At the PBEsol level, Cd2PbSe2Te (P3m1) (on the lattice of PbSn2Se2Te) shows a calculated E_g of 0.0 eV. At the vdW-DF level, Ga6Al2Se5S3 (P3m1) shows a calculated E_g of 1.3 eV. At the PBEsol+DMFT level, Al3CoY3Si2 (P-62m) (+4.5% shear strain between [0001] and [1-100]) shows a calculated E_g of 0.0 eV. According to PBEsol, CuCo4Sc3 (R-3m) has a calculated E_g of 0.0 eV. According to r2SCAN, NaLi2Rh3O6 (R-3) has a calculated E_g of 1.8 eV. According to vdW-DF-cx, AlWO4 (Cmmm) (+1.5% uniaxial strain along [010], other dimensions held) has a calculated E_g of 0.0 eV. According to HSE06, CuCo3Nb2 (R-3m) (+1% biaxial strain in the (10-10) plane) has a calculated E_g of 0.0 eV. At the MS-PBEl level, ordered Mo0.5W0.5N2 (P-6m2) (+1% biaxial strain in the (11-20) plane) shows a calculated E_g of 1.0 eV. At the PBEsol level, Cd3Be2SSe4 (I-4m2) (on the lattice of Be2Zn3SSe4) shows a calculated E_g of 1.2 eV. At the r2SCAN level, ScNi2Pt2Au (Imm2) (+2.4% biaxial strain in the (001) plane) shows a calculated E_g of 0.0 eV. At the PBEsol level, Al3Ni2CoRu2 (R3m) (+3% uniaxial strain along [1-100]) shows a calculated E_g of 0.0 eV. At the HSE06+D3 level, urea (CH4N2O) (P-42_1m) (at 4 GPa) shows a calculated E_g of 6.9 eV. Experiment gives CH4N2O (P-421m) at ambient pressure an optical gap of 6.18 eV (optical data).